| Formula | Space group | System | Method | Remark | Result | lab value |
|---|---|---|---|---|---|---|
| SnGeSiN4 | Pm | Al incorporated on the Sn sublattice (site 1 of 2), 1 in 4 | HSEsol | doubtful | net spin moment of the cell 1 μB | - |
| Sn9Pb3O16 | C222 | - | MACE-MPA-0 (machine-learned potential) | - | shear modulus (Hill average) 14.99 GPa; Young's modulus (Hill average) 40.41 GPa; highest zone-centre vibration of the computed cell 516.7 cm⁻¹; energy of mixing from Pb3O4 and Sn3O4 in the P42/mbc structure 138.3 meV/atom; Poisson's ratio (Hill average) 0.347; longitudinal speed of sound in a polycrystal 3.194 km/s | - |
| MgCdZnS3 | P3m1 | Br incorporated on the S sublattice (next to 3 Cd and 3 Zn), 1 in 12 | DFT-PBE | doubtful: it includes the strain energy of another functional's geometry | substitution energy 0.34 eV | - |
| TiTa2Co9 | Cmmm | - | AM05 | - | formation energy -0.29 eV per atom | - |
| Sn2SSe | P21/m | sheet, 2 layers | rev-vdW-DF2 | - | mean electron effective mass 0.17 electron masses | - |
| ordered NiGe0.5Si0.5 | Pmc2_1 | - | PET-OMat-S (machine-learned potential) | - | lowest optical phonon at the zone centre (negative if imaginary) 121.1 cm⁻¹ | - |
| ordered Cs0.75Rb0.25F | Pm-3m | Ba incorporated on the Rb sublattice, 1 in 4 | DFT-r2SCAN | - | substitution energy 0.41 eV | - |
| ordered Hf0.5Ti0.5O2 | P2/c | - | HSEsol | - | calculated smallest direct gap 4.478 eV | - |
| SnSi3CGe3 | Cm | - | GFN1-xTB (tight binding) | - | calculated gap between filled and empty levels 0.091 eV | - |
| CdI2-type FeBr2 | P-3m1 | - | rev-vdW-DF2 | - | volume 24.2 Å³ per atom | volume = 25.63 Å³/atom (293 K, diffraction) |
| Ir2PtPdSi4 | Pm | neutral Pt-on-Pd antisite, 32-atom cell | DFT-PBEsol | - | density of states within about 0.4 eV of the Fermi level 0.168 states/eV per atom | - |
| PrNi2B2C | I4/mmm | (100) surface, 3.6 Å film | SevenNet-l3i5 (machine-learned potential) | - | surface energy 1.48 J/m² | - |
| CaRh2O4 | Fd-3m | F incorporated on the O sublattice, 12.5% F | PW91 | - | net spin moment of the cell 1 μB; largest spin moment on one atom 0.670 μB | - |
| B3NP2 | Imm2 | neutral B-on-P antisite, 30-atom cell | HSE06@PBE | - | calculated widest gap near the Fermi level 0.840 eV; calculated gap between filled and empty levels 0.840 eV | - |
| TaW2 | P-3m1 | (10-10) face, 15.8 Å film | DFT-r2SCAN | - | density of states within about 0.2 eV of the Fermi level 0.665 states/eV per atom | - |
| In2GaAl3P6 | P31m | - | TPSS | doubtful: it includes the strain energy of another functional's geometry | energy of mixing from InAlP2 and GaAlP2 in the P3m1 structure -4.847 meV/atom | - |
| La2BiAlO6 | R-3 | - | MACE-MPA-0 (machine-learned potential) | - | formation energy -2.84 eV per atom | - |
| WRu2IrO8 | Cmmm | neutral O monovacancy (next to 1 Ir and 2 Ru), 24-atom cell, from the pure elements | DFT-PBEsol | - | formation energy 3.59 eV | - |
| NiMoP2 | P6_3/mmc | (10-10) face, 14.5 Å film | optB88-vdW | - | work function 4.94 eV | - |
| Mg3ZnO4 | Pm-3m | - | MACE-MPA-0 (machine-learned potential) | - | formation energy -2.49 eV per atom | - |
| TaNbC2 | P4/mmm | (110) surface, 4.4 Å film | DFT-PBEsol | - | work function 3.43 eV | - |
| Ti3CN2 | I4/mmm | (001) surface, 6.4 Å film | DFT-PBEsol | - | surface energy 1.37 J/m² | - |
| PbI2 | Cmce | freestanding sheet, 2 layers | rSCAN | - | calculated band gap 2.76 eV | PbI2 (R-3m): band gap = 2.8 eV (film, 2 layers, scanning tunnelling spectroscopy) |
| Zn2SSe | C222 | neutral Zn vacancy, under +0.75% of biaxial strain in the (110) plane ({100} on the underlying cubic axes), 32-atom cell, from the pure elements | rSCAN | doubtful: it includes the strain energy of another functional's geometry | formation energy 4.16 eV | - |
| WSSe | P3m1 | As incorporated on the S sublattice (site 1 of 4), 1 in 16 | WC | doubtful | calculated widest gap near the Fermi level 0.492 eV | WSSe (P3m1): optical gap = 1.89 eV (film, 1 layer, 4 K, reflectance contrast and photoluminescence) |
| ordered MoSe0.5Te1.5 | P3m1 | neutral Se-on-Mo antisite (next to 3 Se and 3 Te), 24-atom cell, from the pure elements | MACE-MPA-0 (machine-learned potential) | doubtful: it includes the strain energy of another functional's geometry | formation energy 3.31 eV | - |
| Li3Pb | Fm-3m | neutral Li-on-Pb antisite, 32-atom cell | DFT-PBEsol | - | density of states within about 0.4 eV of the Fermi level 0.311 states/eV per atom | - |
| WMoTe4 | Pmma | sheet, 1 layer | rev-vdW-DF2 | - | cleavage energy 0.37 J/m² | - |
| SrSi2 | P-3m1 | (11-20) face, 9.9 Å film | DFT-PBE | - | work function 3.49 eV | - |
| Ta2NbC3 | P-3m1 | - | DFT-PBE | - | lattice constant a 3.167 Å; lattice constant c 7.764 Å | - |
| 2H-SiC | - | (10-10) face, 5.3 Å film, hydrogen-capped | HSE06@PBE | - | ionization potential 5.70 eV | - |
| bcc Fe | - | (110) face, 9.9 Å film | DFT-PBE | doubtful: it includes the strain energy of another functional's geometry | surface energy 2.52 J/m² | Fe (δ, Im-3m): mean surface energy = 1.91 J/m² (at melting point, in argon, zero creep) |